DFT results

## AlB2-type tantalum diboride [P6/mmm, No. 191]
PET-OMAD-S (machine-learned potential) results
bulk modulus K: 268 GPa
lab value: bulk modulus = 336.3 GPa (AlB2-type hexagonal, powder, equation of state from high-pressure X-ray diffraction)

## ZrGeC2 [R3m]
DFT-PBEsol results
bulk modulus K: 151 GPa

## zinc telluride
DFT (LDA) results
bulk modulus K: 57 GPa
lab value: bulk modulus = 51 GPa

## platinum(II) sulfide [P4₂/mmc, No. 131], -1% (001) biaxial strain
DFT-PBEsol results
bulk modulus K: 155 GPa

## indium nitride, at 3 GPa
DFT-PBEsol results
bulk modulus K: 150 GPa
lab value: InN (wurtzite, P63mc) at ambient pressure: bulk modulus = 139 GPa (from measured elastic constants)

## LaCd₂Ge₂ [P3̄m1, No. 164]
DFT-PBEsol results
bulk modulus K: 66 GPa

## B2 cesium bromide
PET-OMAD-S (machine-learned potential) results
bulk modulus K: 15 GPa
lab value: bulk modulus = 15.5 GPa (CsCl type)

## lead sulfide [Fm3̄m, No. 225], keeping the PbSe lattice
DFT-PBE results
bulk modulus K: 33 GPa
lab value: unstrained PbS (rocksalt (B1), Fm-3m): bulk modulus = 62.8 GPa

## Sr₂Bi [I4/mmm, No. 139]
DFT-PBEsol results
bulk modulus K: 27 GPa

## In4SbP3 [P-43m]
PET-OMAD-S (machine-learned potential) results
bulk modulus K: 57 GPa

## K₂CdCl₄ [I4/mmm, No. 139]
vdW-DF2 results
bulk modulus K: 22 GPa

## Y₂PS [P4/mmm, No. 123]
PET-OMAD-S (machine-learned potential) results
bulk modulus K: 94 GPa

## half-Heusler MgNiSb
DFT-PBEsol results
bulk modulus K: 93 GPa

## scheelite calcium tungstate
PET-OMAD-S (machine-learned potential) results
bulk modulus K: 82 GPa
lab value: bulk modulus = 74 GPa (scheelite, powder, ADXRD in diamond-anvil cell)

## O3-NaScO₂
DFT-PBEsol results
bulk modulus K: 111 GPa

## MoWC2 [P-3m1]
PET-OMAD-S (machine-learned potential) results
bulk modulus K: 359 GPa
lab value: Mo0.5W0.5C (alloy, P-6m2): bulk modulus = 399.9 GPa (in situ high-pressure XRD)

## magnesium sulfate [I4̄, No. 82]
DFT-PBEsol results
bulk modulus K: 11 GPa
lab value: MgSO4 (Cmcm): bulk modulus = 64.11 GPa (neutron powder diffraction to 6.4 GPa at room temperature)

## TiWIrAl [F4̄3m, No. 216]
DFT-PBEsol results
bulk modulus K: 226 GPa

## Mo₃Ru₂Al [P4/mmm, No. 123]
DFT-PBEsol results
bulk modulus K: 245 GPa

## hcp sodium
DFT (LDA) results
bulk modulus K: 9 GPa
lab value: Na (phase not stated): bulk modulus = 6.8 GPa (single crystal, 195 K, from single-crystal elastic constants)

## NaH [Fm-3m]
DFT-PBE results
bulk modulus K: 23 GPa
lab value: bulk modulus = 19.4 GPa (powder, high-pressure X-ray diffraction)

## zinc-blende beryllium selenide [F4̄3m, No. 216]
PET-OMAD-S (machine-learned potential) results
bulk modulus K: 76 GPa
lab value: bulk modulus = 92.2 GPa (zinc blende (B3), powder, 300 K)

## TiCu₂Al [Fm3̄m, No. 225], at 16 GPa
DFT-PBEsol results
bulk modulus K: 215 GPa

## epsilon-TiH2 [I4/mmm]
DFT-PBEsol results
bulk modulus K: 151 GPa
lab value: bulk modulus = 142 GPa (powder, synchrotron X-ray diffraction to 90 GPa)